Compound  Space group  System  Method  Remark  Result  expt.
tetragonal Hf₃O₈Zr  I-42m, #121  neutral hafnium vacancy defect (Vac_Hf) (site 2 of 2), 24-atom simulation cell, with respect to the elemental phases  SevenNet-0 (machine-learned potential)  -  defect formation energy 15.72 eV  -
tetragonal AlCu(110) slab  P4/mmm, #123  d_slab = 11.8 Å  PBE  -  work function 4.45 eV  -
rhombohedral BiSeTeTl  R3m, #160  -  optB88-vdW  doubtful: the gap is so narrow that the bands may be inverted  mean electron mass 0.10 m_e  -
hexagonal antiperovskite Ba₃NNa(11-20) slab  -  d_slab = 8.3 Å  PBEsol  -  surface energy 0.29 J/m2  -
tetragonal Na₃AsS₄ (sodium tetrathioarsenate)  P-42₁c, #114  (001) surface plane, d_slab = 7.2 Å  rev-vdW-DF2  -  electron affinity 4.32 eV  -
monoclinic Ge₂N₄Si  Cc, #9  neutral silicon vacancy defect (Vac_Si), supercell of 28 atoms  PBEsol  -  net spin moment of the cell 4 μB; largest spin moment on one atom 0.481 μB  -
gamma-CuI  F-43m  (110) surface, 6.3 Å film  optB86b-vdW+U  doubtful: it includes the strain energy of another functional's geometry  surface energy 0.26 J/m2  -
1T-hafnium(IV) selenide  -  two-dimensional (2D) nanosheet, 5L  r2SCAN+rVV10  -  ionization energy 5.80 eV  -
monoclinic Pt₆STe₅(010) slab  Cm, #8  d_slab = 17.5 Å  PBE  -  density of states within about 0.2 eV of the Fermi level 0.440 states/eV per atom  -
tetragonal Co₂Ga₃Ir(110) slab  P4/mmm, #123  d_slab = 6.2 Å  PBEsol  -  density of states within about 0.2 eV of the Fermi level 0.759 states/eV per atom; spin polarisation near the Fermi level -25.37 %; largest spin moment on one atom 0.378 μB  -
CHf₂Sn MAX phase  -  substitutional aluminum impurity at the tin site (Al_Sn), substitution level 1/8  r²SCAN  -  density of states within about 0.4 eV of the Fermi level 0.328 states/eV per atom  -
Fe5Co4Ni  P4/mmm  (110) surface, 5.9 Å film  WC  doubtful  density of states within about 0.2 eV of the Fermi level 0.774 states/eV per atom; spin polarisation near the Fermi level -49.19 %  -
NbC  P63/mmc  -  r²SCAN  -  density of states within about 0.2 eV of the Fermi level 0.224 states/eV per atom  -
ThMnSe3  Cmcm  -  PBEsol  not the ground state  lattice constant a 3.989 Å; lattice constant b 12.30 Å; lattice constant c 9.261 Å  a = 4.03, b = 12.795, c = 9.288 Å (153 K, on the paper's own axes)
orthorhombic FePTa  Pnma, #62  -  PBEsol  doubtful: it includes the strain energy of another functional's geometry  energy of formation -0.97 eV/atom  -
half-Heusler CoSbTa  -  neutral cobalt antisite on the tantalum site (Co_Ta), supercell of 24 atoms  BLYP  -  density of states within about 0.4 eV of the Fermi level 0.802 states/eV per atom; spin polarisation near the Fermi level -22.36 %; net spin moment of the cell 0.945 μB; largest spin moment on one atom 1.169 μB  -